Benchmark for U2(C2O4)F6·2H2O (C2/c)

Volume. In the lab it is 11.22 Å³/atom (293 K, diffraction). Calculations give 11.29 Å³/atom with r2SCAN+U.